Computed values

- Rh2NiCuAl4 [Amm2]: AM05 density of electronic states g(E) within roughly 0.2 eV on either side of the Fermi level 0.384 states/eV per atom
- Fe3Ge [#221], under biaxial strain of +3% in the (001) plane, other dimensions fixed: TPSS density of electronic states g(E) within roughly 0.2 eV on either side of the Fermi level 0.731 states/eV per atom, mean Fermi velocity ⟨vF⟩ 3.235 10⁵ m/s, spin polarisation near the Fermi level -3.61 %, largest single-site spin moment (m_max) 2.471 μB [experiment: unstrained Fe3Ge (Pm-3m): ordered moment = 2.2 μB (for Fe, magnetization and Mossbauer spectroscopy)]